{"compound": "Fe6Ga2Al", "space_group": "Cm", "system": "(001) surface, slab: large", "method": "RPBE", "adsorption energy of H by RPBE [eV]": -0.23, "adsorption energy of CH3 by RPBE [eV]": 1.00, "adsorption energy of H less that of CH3 by RPBE [eV]": -1.22}
{"compound": "TiV2O4", "space_group": "Fd-3m", "system": "(100) facet", "method": "r²SCAN+U", "surface energy [J/m2]": 1.78}
{"compound": "CaAs2O6", "space_group": "P-31m", "method": "a hybrid's calculation of manganese's light (HSE06 ΔSCF on r²SCAN+U's structure, scaled to measurement)", "energy of Mn²⁺'s emission [eV]": 2.464}
{"compound": "cubic ZrC", "system": "reaction: uptake_O2", "method": "the RPA on a reaction (on r²SCAN's orbitals)", "energy given off on taking up O2 by the RPA [eV per molecule]": 9.07}
{"compound": "Ta2PtBe2", "space_group": "P4/mbm", "system": "(101) surface", "method": "DFT (r2SCAN)", "surface energy [J/m2]": 3.20}
{"compound": "Sc5Ge2Se2", "space_group": "Cmce", "method": "r²SCAN+rVV10", "volume [Å³/atom]": 19.6}
{"compound": "ThPb", "space_group": "I41/amd", "system": "(001) facet", "method": "DFT (r2SCAN)", "surface energy [J/m2]": 0.72}
{"compound": "Cd3Te2Se", "space_group": "Cmc21", "method": "r²SCAN+rVV10", "volume [Å³/atom]": 32.5}
{"compound": "wurtzite-stannite Cu2MgSiS4", "lab value": "density 3.392 g/cm³ (orthorhombic, from X-ray cell)", "method": "DFT (r2SCAN)", "density [g/cm³]": 3.44, "energy above competing phases [meV/atom]": 1, "cohesive energy [eV/atom]": 4.09}
{"compound": "Ni13Ga3Ge6", "space_group": "P3121", "method": "DFT (r2SCAN)", "bulk modulus [GPa]": 178}
{"compound": "MgAl2SiN4", "space_group": "I-42m", "method": "r²SCAN+rVV10", "bulk modulus [GPa]": 204}
{"compound": "Li2PbGeS4", "space_group": "I-42m", "lab value": "optical gap 2.41 eV (reported as an indirect gap, at an unstated temperature), density 4.244 g/cm³ (tetragonal, 173 K, calculated from X-ray cell)", "method": "hybrid DFT (HSE06)", "calculated least direct gap [eV]": 3.10, "calculated band gap with spin-orbit coupling [eV]": 2.15, "density [g/cm³]": 4.21, "energy above competing phases [meV/atom]": -10}